Calculated properties

HSE06 gives Ag2TeI4 (I4/m) (biaxially strained by +0.8% in the (100) plane) a calculated smallest direct gap of 2.486 eV, a strain-induced change in total energy of 0.292 meV per atom and an average in-plane normal stress (+ tensile, − compressive) of 0.139 GPa.

SCAN0 gives ordered Cs0.5K0.5Cl (R-3m) (using the CsAgCl2 cell parameters) a calculated smallest direct gap of 5.199 eV.

GLLB-SC predicts that Be3ZnSe4 (P-43m) (P = 8 GPa) has a calculated smallest direct gap of 4.086 eV.

HSE06 gives antifluorite dipotassium telluride (ε_[001] = +4.5%, uniaxial) a calculated smallest direct gap of 2.865 eV, a strain-induced change in total energy of 5.445 meV per atom and an applied uniaxial stress (σ > 0 for tension) of 0.879 GPa.

HSE06 gives ScIn3Te6 (R3) a calculated smallest direct gap of 0.590 eV.

DD-r²SCANH+SOC predicts that Cu2GaAlO4 (Pmma) has a calculated smallest direct gap of 3.486 eV.

HSE06 predicts that SnSi4 (C2/m) (on the lattice of GeSi4) has a calculated smallest direct gap of 0.838 eV.

PBEsol+D3 gives LiSO3F (lithium fluorosulfate) (C2/m) (+1.5% biaxial strain in (001), no Poisson relaxation) a calculated smallest direct gap of 6.114 eV.

OFR2 predicts that Al4AsBi3 (P-43m) has a calculated smallest direct gap of 0.229 eV.

SCAN0 gives zinc-blende cadmium(II) sulfide (F-43m) (under +6.75% shear between [001] and [110]) a calculated smallest direct gap of 2.822 eV. When unstrained CdS (cubic, F-43m) is measured, the band gap is 2.48 eV.

r²SCAN+rVV10 predicts that Y4InAl2N7 (R3m) (using the Sc4InAl2N7 cell parameters) has a calculated smallest direct gap of 1.346 eV.

r²SCAN+D3(BJ)-ATM predicts that CsNaPdH2 (I4mm) (+1.5% biaxial strain in (001), no Poisson relaxation) has a calculated smallest direct gap of 1.181 eV.

LDA gives Na4HgP2 (R-3m) a calculated smallest direct gap of 1.124 eV.

r²SCAN+D3(BJ) gives InGeSbS (P3m1) (on the lattice of InGeAsS) a calculated smallest direct gap of 0.859 eV.

RS-DDH predicts that SrLaZnNbO6 (P1) (on the lattice of BaLaZnNbO6) has a calculated smallest direct gap of 5.434 eV.

HSE12 gives B4NPAs2 (Pm) a calculated smallest direct gap of 1.252 eV.

r²SCAN predicts that Be2SnGeP4 (I-4) has a calculated smallest direct gap of 1.484 eV.

WC predicts that delafossite silver aluminum oxide (R-3m) (under +3% shear between [0001] and [11-20]) has a calculated smallest direct gap of 2.822 eV.

HSE06 gives Hf2N2Se (Immm) a calculated smallest direct gap of 2.917 eV.

HSE06 predicts that SnHg2TeSSe (P2_1) has a calculated smallest direct gap of 1.966 eV.

HSE06 predicts that InB4PSb4 (I-4) has a calculated smallest direct gap of 1.718 eV.

WC gives ordered Ga0.4Al0.6N (I4/mmm) (P = 2 GPa) a calculated smallest direct gap of 2.875 eV. As measured, Ga0.4Al0.6N (alloy, P63mc) has a band gap of 5.0 eV (film, 10 K, band-edge photoluminescence peak).

optB88-vdW predicts that SiO2 (silicon dioxide) (C222_1) (ε_[001] = +4.5%, uniaxial) (remark: doubtful: the cell's symmetry or starting geometry may have kept it from a lower structure) has a calculated smallest direct gap of 5.432 eV. Experimentally, unstrained SiO2 (P42/mnm) has an optical gap of 8.75 eV (single crystal, 290 K, optical absorption threshold).

WC gives SnGeSi4 (P3m1) (P = 2 GPa) (remark: doubtful: the gap is so narrow that the bands may be crossed or inverted) a calculated smallest direct gap of 0.251 eV.

HSE06 gives KNbO3 (P4mm) (-3% uniaxial strain along [001]) a calculated smallest direct gap of 3.807 eV.

HSE06 gives SbNbO4 (I4_1/a) a calculated smallest direct gap of 3.140 eV. Measurements on SbNbO4 (Pna21) find a band gap of 3.1 eV (powder, diffuse reflectance).

B3PW91 gives MgHfN2 (R-3m) (using the MgTiN2 cell parameters) a calculated smallest direct gap of 3.411 eV.

HSE06 predicts that ScBiSbInO6 (R3) has a calculated smallest direct gap of 4.345 eV.

HSE06 gives LaLuCu2O2Se2 (P4mm) (-1% biaxial strain in the (100) plane) a calculated smallest direct gap of 2.122 eV.

LDA+SOC gives NaIrS2 (P-3m1) a calculated smallest direct gap of 1.107 eV.

HSE12s gives Bi2O2ClI (P4mm) a calculated smallest direct gap of 2.842 eV.

mTASK predicts that HfAuAl (F-43m) has a calculated smallest direct gap of 1.369 eV.